{"compound": "Ga₃AlP₃As", "space_group": "Amm2", "system": "In on the Al site, 1 in 4", "method": "PET-OMAD-S (machine-learned potential)", "energy of substitution [eV]": 0.8}
{"compound": "Sr2CuO3", "space_group": "Immm", "system": "(100) surface, 5.3 Å film", "method": "BLYP", "remark": "doubtful: it includes the strain energy of another functional's geometry", "surface formation energy [J m-2]": 1.6}
{"compound": "Pt2GeSi", "space_group": "Pmma", "system": "(100) surface, 5.0 Å film", "method": "r2SCAN", "work function [eV]": 4.8}
{"compound": "beta-WP₂", "system": "(010) surface plane, 5.6 Å film", "method": "AM05", "DOS near E_F (about ±0.2 eV) [states/eV per atom]": 0.306}
{"compound": "In₆Te₂SeS₃", "space_group": "Cm", "method": "PBE+D3(BJ)", "B_0 [GPa]": 27}
{"compound": "CsLuS₂", "space_group": "P6₃/mmc", "system": "(11-20) surface plane, 5.9 Å film", "method": "HSE06@PBE", "ionization energy [eV]": 4.5}
{"compound": "beta-Co", "system": "(110) surface plane, 6.1 Å film", "method": "PBE", "DOS near E_F (about ±0.2 eV) [states/eV per atom]": 1.189, "spin polarization P close to the Fermi level [%]": -75.20, "highest spin moment of any atom [μB]": 1.825}
{"compound": "Bi2OS2", "system": "sheet", "method": "r2SCAN", "formation energy per atom [eV per atom]": -0.7}
{"compound": "3R-WS2", "space_group": "R3m", "expt.": "optical gap 2.07 eV (3R)", "method": "HSE06@PBE", "calculated bandgap energy [eV]": 1.4}
{"compound": "Al2Se3", "space_group": "Cc", "system": "(010) surface, 10.0 Å film", "method": "r2SCAN", "electron affinity χ [eV]": 3.9}
{"compound": "SnGe2Se3", "space_group": "P3m1", "system": "(11-20) surface, 8.0 Å film", "method": "PBEsol", "calculated lowest direct bandgap [eV]": 0.765}
{"compound": "eta-AuSn₄", "space_group": "Ccce", "expt.": "AuSn4 (Aea2): volume 24.84 Å³/atom (diffraction)", "method": "PET-MAD-S 1.6 (machine-learned potential)", "cell volume per atom [A^3/atom]": 26}